Simulation summary

Calculations on tetradymite (Bi<sub>2</sub>Te<sub>2</sub>S) (space group R-3m) with evGW0@r2SCAN yield a calculated smallest direct gap of 0.725 eV. In the lab, it shows a band gap of 0.22 eV (polycrystal, from the Seebeck coefficient against temperature).

With DFT-HSE06, we obtain for ScY<sub>3</sub>O<sub>6</sub> (space group R-3) (+1.5% uniaxial strain along [0001]) a calculated smallest direct gap of 6.141 eV, an energy relative to the unstrained cell of 1.288 meV/atom and a uniaxial stress, positive in tension of 2.084 GPa.

Calculations on AlGaN<sub>2</sub> (space group Cm) (-2.4% biaxial strain in the (001) plane) with DFT-PBEsol yield a calculated smallest direct gap of 3.036 eV.

Calculations on Sc<sub>4</sub>CdSb<sub>4</sub>Se (space group R3m) with DFT (LDA) yield a calculated smallest direct gap of 1.159 eV.

With HSE03, we obtain for CrLiKO<sub>4</sub> (space group I-4) (+1% biaxial strain in the (001) plane) a calculated smallest direct gap of 4.388 eV.

Calculations on C<sub>5</sub>H<sub>5</sub>NS<sub>3</sub> (space group P-1) with HSE06+D3(BJ) yield a calculated smallest direct gap of 2.436 eV.

Calculations on CsPH (space group C2/m) with PBEsol+D3(BJ) yield a calculated smallest direct gap of 0.624 eV.

With HSE03, we obtain for BaSiO3 (space group R-3m) (+1.5% biaxial strain in the (0001) plane, other dimensions held) a calculated smallest direct gap of 4.960 eV.

With B1WC, we obtain for SnHgSe2 (space group I-42d) a calculated smallest direct gap of 1.598 eV.

With rSCAN, we obtain for La<sub>2</sub>CAt<sub>2</sub> (space group P-3m1) a calculated smallest direct gap of 0.548 eV.

With DFT-PBEsol, we obtain for cubic Na<sub>3</sub>SbSe<sub>4</sub> (at 3 GPa) a calculated smallest direct gap of 0.696 eV.

Calculations on post-perovskite MgGeO3 (space group Cmcm) with optB86b-vdW yield a calculated smallest direct gap of 2.978 eV. In the lab, MgGeO3 (Pbca) shows an optical gap of 5.68 eV (polycrystal, 295 K, diffuse reflectance).

Calculations on CdHg<sub>3</sub>S<sub>2</sub>Se<sub>2</sub> (space group Cmm2) with DFT-HSE06 yield a calculated smallest direct gap of 0.452 eV.

With DFT-r2SCAN, we obtain for Pb<sub>4</sub>SSe<sub>3</sub> (space group Cmmm) a calculated smallest direct gap of 0.618 eV.

With DFT-HSE06, we obtain for ZnSc<sub>2</sub>GeO<sub>5</sub> (space group P3m1) a calculated smallest direct gap of 3.251 eV and a median energy of the optical transitions of 7.521 eV.

With DFT-HSE06, we obtain for SnHgAg<sub>2</sub>STe<sub>3</sub> (space group Cm) (+1.6% biaxial strain in the (010) plane, other dimensions held) a calculated smallest direct gap of 0.427 eV.